With PBE, we obtain for an atomically thin sheet of CdI2-type hafnium disulfide (number of layers: 3) an electron affinity of 5.19 eV.

With RPBE, we obtain for an atomically thin sheet of ordered W0.5Mo0.5Te2 (C2/m, no. 12) (number of layers: 2) an electron affinity of 3.62 eV.

With PBE, we obtain for a (11-20) slab of GeSi3C3Sn (P3m1, no. 156) (thickness t = 3.4 Å) an electron affinity of 4.07 eV.

With PBEsol, we obtain for a (010) slab of LuLaNa2S4 (C2/m, no. 12) (thickness t = 10.1 Å) an electron affinity of 2.69 eV.

With PBEsol, we obtain for a sheet of H2MnO2 an electron affinity of 1.63 eV.

Calculations on a (110) slab of IrYC2 (Amm2, no. 38) (thickness t = 8.5 Å) with r2SCAN yield an electron affinity of 3.30 eV.

With PBEsol, we obtain for a (0001) slab of alpha-gallium(III) oxide (R-3c, no. 167) (thickness t = 9.0 Å) an electron affinity of 4.07 eV. In the lab, Ga2O3 (C2/m) shows an electron affinity of 4 eV.

With PBE+D3, we obtain for a (001) slab of B1 calcium selenide (thickness t = 8.8 Å) an electron affinity of 2.44 eV. In the lab, CaSe (Fm-3m) shows an electron affinity of 2.32 eV (temperature dependence of conductivity and thermionic emission).